[GGA-PBE] Al3 Ga1 O6 (R3): calculated density = 4.500 g/cm^3, ⟨d_NN⟩ = 1.889 Å, cell parameter a = 4.877 Å, c lattice constant = 13.26 Å, ⟨d⟩ from the Al site to its 6 NNs = 1.939 Å
[LDA] Cd3ZnTe4 (Cm), +3% biaxial strain in the (001) plane: m_e* = 0.06 mₑ
[MACE-MPA-0 (machine-learned potential)] Al1 Bi1 O6 Sc2 (R32): c44 = 22.15 GPa, Hill-averaged Poisson ratio = 0.376, speed of sound (longitudinal, polycrystalline) = 5.757 km s⁻¹, polycrystalline transverse sound velocity = 2.565 km s⁻¹, Debye temperature Θ_D from the average sound velocity = 369.6 K
[LDA] Ba1 O6 Sr1 Zr2 (Pmm2), under uniaxial strain of -3% in the [001] direction (remark: doubtful): hole effective mass m_h* harmonically averaged over directions = 1.201 mₑ
[GGA-PBEsol] rock-salt tin selenide (Fm-3m): cell parameter a = 5.947 Å, calculated density = 6.242 g/cm^3, ⟨d_NN⟩ = 2.974 Å, minimum distance from Sn to any other atom = 2.974 Å [measured: a = 6.02 Å (cF8); SnSe (Pnma): density = 6.18 g/cm³ (theoretical (fully dense) density)]
[r²SCAN] C1 F1 K1 Mg1 O3 (P-6m2): V/N = 12.4 Å³/atom
[GGA-PBEsol] Li2RhAl (F-43m): calculated density = 4.568 g/cm^3, ⟨d_NN⟩ = 2.570 Å, cell parameter a = 5.935 Å, ⟨d⟩ from the Al site to its 8 NNs = 2.570 Å [measured: a = 6.011 Å (diffraction)]
[GGA-PBEsol] Mo1 O6 Pb2 Ti1 (P4/mmm): E_form = -2.01 eV per atom
[GGA-PBEsol] Zn3 Zr1 (Pm-3m): E_form = -0.27 eV per atom
[HSE06@PBE] BaSrF4 (Pmn21), +3.6% shear strain between [010] and [100]: calculated minimum direct band gap = 8.927 eV
[GGA-PBEsol] Cd3 Hg1 S4 (Pm), pressurized to 4.5 GPa: m_e* = 0.09 mₑ
[PET-OMAD-S (machine-learned potential)] BiPb (R-3m): V/N = 32.7 Å³/atom
[LDA] Bi1 Nb1 Te4 (Imma) (remark: doubtful: it includes the strain energy of another functional's geometry): E_form = -0.16 eV per atom
[LDA] S5 Se1 Sn3 (P3m1): hole effective mass m_h* harmonically averaged over directions = 0.542 mₑ
[MACE-MPA-0 (machine-learned potential)] Ga9 In2 N12 Y1 (P1), (010) biaxial strain, ε = +1.5%: total energy per atom referenced to zero strain = 4.493 meV atom⁻¹, average in-plane stress (tensile positive) = 3.677 GPa
[r²SCAN] C1 Si1 Ti2 (Pmc2_1): cell parameter a = 3.179 Å, unit-cell edge length b = 4.707 Å, c lattice constant = 6.317 Å, calculated density = 4.773 g/cm^3, ⟨d_NN⟩ = 2.199 Å